PBEsol predicts that Sr3HfTiO7 (space group I4mm) (+2.25% biaxial strain in the (110) plane) has an atomic volume of 14.1 Å^3/atom.

PET-MAD-S 1.6 (machine-learned potential) predicts that cubic Cu3AsS4 (space group No. 215) (-1% equibiaxial strain in (111)) has an atomic volume of 18.0 Å^3/atom. When unstrained Cu3AsS4 (Pmn21) is measured, the volume is 18.37 Å³/atom (diffraction).

PBEsol gives orthorhombic AlNb3N (space group No. 63) an atomic volume of 14.4 Å^3/atom.

HSE06 predicts that CoPd2PtTe6 (space group R-3) (at 1 GPa) has an atomic volume of 22.6 Å^3/atom.

PET-OMat-S (machine-learned potential) predicts that PAsTe3 (space group P21/m) has an atomic volume of 29.3 Å^3/atom.

MACE-MPA-0 (machine-learned potential) gives bcc Sn (at 1.5 GPa) an atomic volume of 26.6 Å^3/atom. As measured, Sn (I41/amd) at ambient pressure has a volume of 27.06 Å³/atom (298 K, diffraction).

PBEsol predicts that orthorhombic ordered Mo0.25W0.75 (space group No. 63) has an atomic volume of 15.6 Å^3/atom.

PET-MAD-S 1.6 (machine-learned potential) gives cubic WPb3O6 (space group No. 225) (at 3 GPa) an atomic volume of 15.4 Å^3/atom.

r2SCAN+rVV10 gives orthorhombic SnPb2C2 (space group No. 44) an atomic volume of 21.2 Å^3/atom.

MACE-MPA-0 (machine-learned potential) predicts that tetragonal PbB2Te4 (space group No. 97) has an atomic volume of 28.7 Å^3/atom.

PBEsol predicts that cubic NiPtFe6 (space group No. 225) (+0.75% equibiaxial strain in (110)) has an atomic volume of 11.8 Å^3/atom.

r2SCAN+rVV10 predicts that Pb2In2S3Po2 (space group P-3m1) has an atomic volume of 28.3 Å^3/atom.

BEEF-vdW gives tetragonal Al4NPAs2 (space group No. 115) an atomic volume of 18.9 Å^3/atom.

PET-MAD-S 1.6+D3(BJ) (machine-learned potential) predicts that hexagonal ordered InTe0.5Se0.5 (space group No. 187) (P-6m2 ordering, 33% unlike pairs) has an atomic volume of 32.1 Å^3/atom.

r2SCAN predicts that rhombohedral In3B2As2Sb3 (space group No. 160) has an atomic volume of 26.3 Å^3/atom.

r2SCAN predicts that Mg4HgTe5 (space group R-3m) (at 2 GPa) has an atomic volume of 25.9 Å^3/atom.

PBEsol predicts that tetragonal Al2GeO2 (space group No. 139) has an atomic volume of 13.4 Å^3/atom.

HSE06 predicts that orthorhombic PtV2Ta6 (space group No. 71) has an atomic volume of 16.6 Å^3/atom.

SevenNet-l3i5 (machine-learned potential) gives monoclinic PdPtGeSi (space group No. 6) (+2% uniaxial deformation along [001]) an atomic volume of 16.1 Å^3/atom.

rev-vdW-DF2 gives SrAt2 (space group P-3m1) an atomic volume of 48.2 Å^3/atom.

r2SCAN gives cubic Sc6Mg2O (space group No. 225) (-1.5% equibiaxial strain in (110)) an atomic volume of 20.4 Å^3/atom.

rev-vdW-DF2 predicts that orthorhombic ordered NbW0.5Mo0.5Se4 (space group No. 25) has an atomic volume of 21.2 Å^3/atom.

PBEsol predicts that monoclinic Sn3Rh7 (space group No. 12) (-3% uniaxial deformation along [010]) has an atomic volume of 15.2 Å^3/atom.

PBEsol predicts that tetragonal CuCo2Zr3 (space group No. 123) (+1% equibiaxial strain in (001)) has an atomic volume of 16.0 Å^3/atom.